Computed values

V2MoTe2Se4 (space group P3m1); r2SCAN+rVV10; atomic volume: 22.9 Å^3/atom
Bi3(Se2O5)(SeO3)3F (space group P21); r2SCAN; atomic volume: 16.3 Å^3/atom; vs observed: volume 15.92 Å³/atom (296 K, diffraction)